When CeRu4P12 (Im-3) is calculated with rev-vdW-DF2, the volume is 15.5 Å³ per atom.
As measured, Sr3Ga3TaSi2O14 (P321) has a volume of 13.15 Å³/atom (diffraction). When langasite-type STGS is calculated with LDA, the volume is 12.6 Å³ per atom.
When YbSe (Fm-3m) is measured, the formation enthalpy is -443.9 kJ/mol (298 K). When rock-salt YbSe (Fm-3m) is calculated with MS2, the energy of formation is -2.04 eV per atom.
When CePt2 (Fd-3m) is calculated with BLYP, the net moment is 0.32 μB per atom.
When FePS3 (C2/m) is calculated with revPBE+D3 (remark: D3 may have made this false; in its own antiferromagnetic order), the net moment is 0.00 μB per atom.
When orthorhombic bismuth oxyiodate (BiO(IO3)) (Pca2_1, orthorhombic) is calculated with PBE0, the theoretical least direct gap is 4.79 eV.
We ran HSE06 on TaCl3 (C2/m) and found that its net moment is 0.00 μB per atom.
When HfB2 (P6/mmm) is measured, the bulk modulus is 222 GPa. We ran r²SCAN+D4 on AlB2-type hafnium diboride and found that its bulk modulus is 261 GPa.
We ran HSE06 on cubic spinel cadmium indate and found that its theoretical band gap is 2.55 eV.
When MgH2 (P42/mnm) is measured, the volume is 10.27 Å³/atom (diffraction). When rutile-type magnesium hydride is calculated with optB86b-vdW, the volume is 10.2 Å³ per atom.
When rock-salt vanadium nitride is calculated with r²SCANh (remark: in its own antiferromagnetic order), the net moment is 0.00 μB per atom.
In the lab, CuP2 (P21/c) shows a = 5.8, b = 4.806, c = 7.526 Å (X-ray diffraction, on the paper's own axes). When monoclinic copper diphosphide (CuP2) (P2_1/c, monoclinic) is calculated with r²SCAN-L, the lattice constant a is 5.787 Å, the lattice constant b is 4.821 Å, the lattice constant c is 7.532 Å and the cell angle β is 112.41 degrees.